First-principles data

tetragonal AgZnIn$_{4}$ intermetallic in P4/nbm by r2SCAN → atomic volume 22 Å³ per atom
orthorhombic PtSnTe (platinum tin telluride) in Pca2$_{1}$ by r²SCAN+rVV10 → atomic volume 23 Å³ per atom
orthorhombic Er$_{4}$Co$_{3}$B$_{16}$ (erbium cobalt boride) in Pmm2 by r2SCAN → atomic volume 10 Å³ per atom
R-phase bismuth ferrite by r²SCAN+U → atomic volume 13 Å³ per atom; vs expt.: volume = 12.48 Å³/atom (diffraction)
tetragonal Zr$_{2}$NbSe (zirconium niobium selenide) in P4/nmm by r2SCAN → atomic volume 21 Å³ per atom
orthorhombic Cu$_{3}$S$_{2}$Te in Imm2 by r2SCAN → atomic volume 19 Å³ per atom
tetragonal MnO (manganese(II) oxide) in I-4m2 by r2SCAN → atomic volume 13 Å³ per atom; vs expt.: MnO (Fm-3m): volume = 10.99 Å³/atom (diffraction)
trigonal PdAu$_{3}$Sb$_{4}$ (palladium gold antimonide) in P-3m1 by r2SCAN → atomic volume 23 Å³ per atom
rhombohedral SbSnTe$_{3}$ in R-3 by HSE06 → atomic volume 36 Å³ per atom
KNaLiP7 in P212121 by r2SCAN → atomic volume 26 Å³ per atom
orthorhombic AlSbTeZn in Pmn2$_{1}$ by r²SCAN+rVV10 → atomic volume 29 Å³ per atom
cubic Ru$_{2}$ZrGe (ruthenium zirconium germanide) in Fm-3m by r2SCAN → atomic volume 15 Å³ per atom
Tl2Zn3Se4 in P2/c by r2SCAN → atomic volume 26 Å³ per atom
orthorhombic SrLaCuS$_{3}$ (strontium lanthanum copper sulfide) in Pnma by HSE06 → atomic volume 22 Å³ per atom
tetragonal AgBP$_{4}$Si$_{2}$ in I-42m by r2SCAN → atomic volume 17 Å³ per atom
tetragonal DyNiB$_{4}$ (dysprosium nickel boride) in I4/mmm by r2SCAN → atomic volume 10 Å³ per atom
tetragonal MnCuSn$_{4}$ intermetallic in P4/mcc by r2SCAN → atomic volume 21 Å³ per atom
alpha-PdCl2 in Pnnm by r2SCAN → atomic volume 24 Å³ per atom; vs expt.: volume = 23.33 Å³/atom (diffraction)
monoclinic CsF$_{5}$O$_{2}$W in Cm by r²SCAN+rVV10 → atomic volume 17 Å³ per atom
orthorhombic CsLiYTe$_{3}$ (cesium lithium yttrium telluride) in Cmcm by optB86b-vdW → atomic volume 35 Å³ per atom
monoclinic Ba$_{4}$Nb$_{4}$O$_{24}$Pb$_{4}$Ti$_{3}$ in Cm by HSE06 → atomic volume 14 Å³ per atom
rhombohedral Al$_{2}$B$_{8}$Mg$_{3}$O in R-3m by r2SCAN → atomic volume 9 Å³ per atom
orthorhombic Ge$_{3}$S$_{2}$Te$_{4}$ in Fdd2 by r2SCAN → atomic volume 38 Å³ per atom
RuTeSe in Pmn21 by HSE06 → atomic volume 20 Å³ per atom